Simulation summary

Crystal	Symmetry	Functional	Result	expt.
Tl3TaS4	I-43m	hybrid DFT (HSE06)	lattice constant a 7.804 Å	a = 7.67 Å (diffraction)
Ti2AlN	P63/mmc	vdW-DF3-opt2	energy of formation -1.3 eV per atom	-
orthorhombic zinc germanium nitride	Pna21	HSE06+D3	energy of formation -0.3 eV per atom	-
orthorhombic molybdenum trioxide	-	vdW-DF-cx	volume 13 Å³ per atom	volume = 12.68 Å³/atom (293 K, diffraction)